Simulation summary

According to DFT-r2SCAN, BrCuSe₃ (space group Pmna) has a volume per atom of 26.3 A^3/atom. Experiment gives it a volume of 24.80 Å³/atom (diffraction). According to revPBE+D3, C14 Laves phase Fe₂Nb (space group P6₃/mmc) has a net spin moment of 0.13 μB/atom. At the LAK level, spinel MnFe2O4 (space group Fd-3m) shows a calculated lowest direct bandgap of 0.34 eV. At the HSE06+D3 level, rhombohedral CsGeBr3 (space group R3m) shows a volume per atom of 34.1 A^3/atom.